DFT-PBE run on Hg5S3Te2 (I-4m2) finished: crystallographic density Dx = 7.323 g/cm^3, mean nearest-neighbour distance = 2.694 Å, a = 4.450 Å, c lattice constant = 31.02 Å, mean distance d_avg of the 4 nearest atoms from the Hg site = 2.716 Å
DFT-PBE run on In4BN3As2 (R3m) finished: crystallographic density Dx = 5.805 g/cm^3, mean nearest-neighbour distance = 2.139 Å, a = 3.748 Å, c lattice constant = 46.70 Å, mean radius of the first coordination shell around the boron site = 1.420 Å
DFT-PBEsol run on Ta2WC3 (Immm) finished: crystallographic density Dx = 15.05 g/cm^3, mean nearest-neighbour distance = 2.196 Å, a = 3.112 Å, b lattice parameter = 4.412 Å, c lattice constant = 9.345 Å, mean distance d_avg of the 6 nearest atoms from the W site = 2.201 Å
rev-vdW-DF2 run on ordered Sc2Se1.5Te1.5 (C2/m, No. 12) finished: crystallographic density Dx = 4.901 g/cm^3, mean nearest-neighbour distance = 2.727 Å, a = 19.92 Å, b lattice parameter = 3.974 Å, c lattice constant = 6.867 Å, β (conventional cell) = 94.70 degrees
DFT (r2SCAN) run on CdTe, biaxially strained by -1.5% in the (001) plane finished: crystallographic density Dx = 5.712 g/cm^3, mean nearest-neighbour distance = 2.831 Å, shortest Te nearest-neighbour distance = 2.831 Å, longest Te bond length in the first coordination shell = 2.831 Å, ε⊥ (normal to the (001) plane) = 1.979 %; vs measured: unstrained CdTe (cubic, F-43m): density 5.87 g/cm³ (300 K)
DFT (r2SCAN) run on ordered Mo0.5W0.5Ge (P21, No. 4) finished: crystallographic density Dx = 11.48 g/cm^3, mean nearest-neighbour distance = 2.490 Å, a = 4.974 Å, b lattice parameter = 4.970 Å, c lattice constant = 4.976 Å, β (conventional cell) = 90.07 degrees
DFT-PBE run on 3R-AgAlO2 finished: crystallographic density Dx = 6.405 g/cm^3, mean nearest-neighbour distance = 2.105 Å, a = 2.893 Å, c lattice constant = 17.90 Å, mean distance d_avg of the 6 nearest atoms from the Ag site = 2.607 Å; vs measured: a = 2.89, c = 18.27 Å (3-layer polytype, powder)
DFT-PBEsol run on Ba2ZnTeO6 (Fm-3m), +1% biaxial strain in the (001) plane finished: crystallographic density Dx = 6.880 g/cm^3, mean nearest-neighbour distance = 2.150 Å, shortest O nearest-neighbour distance = 1.954 Å, longest O bond length in the first coordination shell = 2.158 Å, ε⊥ (normal to the (001) plane) = -1.188 %
DFT-PBE run on In4AlP2Sb3 (R3m) finished: crystallographic density Dx = 4.883 g/cm^3, mean nearest-neighbour distance = 2.652 Å, a = 4.440 Å, c lattice constant = 54.58 Å, mean distance d_avg of the 4 nearest atoms from the P site = 2.649 Å
DFT-PBEsol run on Ir finished: crystallographic density Dx = 22.73 g/cm^3, mean nearest-neighbour distance = 2.708 Å, a = 3.830 Å, mean distance d_avg of the 12 nearest atoms from the Ir site = 2.708 Å; vs measured: density 22420 kg/m³ (fcc, 290 K), a = 3.839 Å (293 K)
rVV10 run on PbCdS2 (P-6m2, No. 187) finished: crystallographic density Dx = 4.997 g/cm^3, mean nearest-neighbour distance = 2.622 Å, a = 4.219 Å, c lattice constant = 16.55 Å, mean distance d_avg of the 3 nearest atoms from the Cd site = 2.479 Å
DFT (LDA) run on Li2PdCd (Fm-3m) finished: crystallographic density Dx = 6.957 g/cm^3, mean nearest-neighbour distance = 2.623 Å, a = 6.057 Å, mean distance d_avg of the 8 nearest atoms from the Cd site = 2.623 Å